Simulation summary

- dicalcium cuprate (Ca2CuO3) (#71): optB88-vdW spin contribution to the Cu magnetic moment 0.26 μB [experiment: ordered moment 0.1 μB (for Cu, approximate value)]
- InNaSe2 (#166), on the r2SCAN structure: r2SCANh computed direct band gap 2.26 eV
- calciotantite (Ta4CaO11): SCAN computed E_gap 4.05 eV [experiment: band gap 4.5 eV (optical transmission)]
- Hg6Cs2S7 (#102): LAK cell volume per atom 29.6 A^3/atom [experiment: volume 27.62 Å³/atom (215 K, diffraction)]
- weissbergite (thallium antimony disulfide) (#2), on the r2SCAN+rVV10 structure: PBE0 computed direct band gap 2.51 eV [experiment: smallest direct gap 1.69 eV (300 K, reflectivity)]
- Ti2AlC MAX phase (P63/mmc): PBEsol aggregate shear modulus 120 GPa, polycrystalline Young's modulus E 282 GPa, orientation-averaged Poisson's ratio 0.177, single-crystal elastic constant C11 320 GPa, single-crystal elastic constant C12 66.4 GPa, single-crystal elastic constant C13 64.5 GPa [experiment: shear modulus 118 GPa (polycrystal, ultrasonic speeds of sound), Young's modulus 277 GPa (polycrystal, ultrasonic speeds of sound), Poisson's ratio 0.169 (300 K, resonant ultrasound spectroscopy)]
- LaCsP4O12 (#4), on the r2SCAN structure: HSE06 with spin-orbit coupling computed E_gap 7.17 eV
- monoclinic thallium gallium selenide (#15): B3LYP (remark: it relaxed far from the starting structure) computed E_gap 2.56 eV [experiment: band gap 1.93 eV (indirect)]
- zircon lutetium vanadate: HSE06 enthalpy of formation -3.10 eV per atom
- manganese aluminum oxide spinel (#227): BEEF-vdW cell volume per atom 10.2 A^3/atom
- HfB2O5 (#14): r2SCAN+D4 lattice parameter along the a axis 4.375 Å, lattice constant b 6.897 Å, c-axis length 8.955 Å, β 90.76 deg [experiment: a = 4.384, b = 6.905, c = 8.973 Å (X-ray diffraction, on the paper's own axes)]
- zinc potassium cyanide (K2Zn(CN)4) (#227): vdW-DF-cx enthalpy of formation -0.14 eV per atom [experiment: formation enthalpy -100 kJ/mol (298 K)]
- rhombohedral BiFeO3 (R3c): PBE cell volume per atom 12.8 A^3/atom [experiment: volume 12.47 Å³/atom (295 K, diffraction)]
- double perovskite barium nickel tungstate: r2SCANh (remark: in its own antiferromagnetic order) magnetic moment 0.00 Bohr magnetons per atom
- europium oxysulfate (Eu2O2(SO4)) (#15): BLYP cell volume per atom 13.3 A^3/atom [experiment: volume 12.36 Å³/atom (diffraction)]
- cuprous azide (CuN3) (#88), on the r2SCAN+rVV10 structure: r2SCAN electronic dielectric constant 6.77
- cryolite (trisodium hexafluoroaluminate): revPBE+D3 cell volume per atom 12.1 A^3/atom [experiment: volume 11.75 Å³/atom (diffraction)]
- Bi4Pd3Ce3 (#220): AM05 longitudinal elastic wave velocity 3.57 km s⁻¹, transverse sound speed cT 1.90 km s⁻¹, Debye temp. 218 K
- CoP2 (P21/c), on the r2SCAN structure: r2SCANh computed E_gap 0.93 eV [experiment: band gap 0.34 eV (powder, temperature dependence of resistivity)]
- delta-Y2S3 (P21/m): revPBE+D3 enthalpy of formation -2.23 eV per atom [experiment: formation enthalpy -1180 kJ/mol (298 K)]
- ilmenite-type sodium bismuthate(V): revPBE+D3 computed direct band gap 1.42 eV
- bcc tantalum metal: LAK cell volume per atom 18.9 A^3/atom [experiment: volume 18.01 Å³/atom (diffraction)]
- CuYb2BaO5 (#62): BLYP magnetic moment 0.11 Bohr magnetons per atom
- scheelite-type strontium molybdate(VI) (#88): r2SCANh computed direct band gap 5.08 eV